First-principles data

We ran HSE on the NbRhAu(110) surface (I4mm) (film thickness 4.7 Å) and found that its WF is 4.71 eV. We ran EAM (force field) on Fe4Co5 (I4/mmm) and found that its volume per atom is 11.3 Å³/atom. When the Hf2AlC MAX phase(10-10) surface (P6_3/mmc) (film thickness 5.6 Å) is calculated with HSE, the density of states within about 0.2 eV of the Fermi energy is 0.598 states/eV per atom. We ran DD-RSH-CAM on the As_P defect in CrPS4 (C2/m) (on 1 of 6 sublattice sites) and found that its calculated largest energy gap near the Fermi level is 2.202 eV, its calculated E_gap (HOMO-LUMO) is 2.202 eV, its total magnetization of the cell is 18 μB and its largest single-site spin moment (m_max) is 3.017 μB. Measurements on undoped CrPS4 (C2/m) find an optical gap of 1.4 eV (optical absorption edge).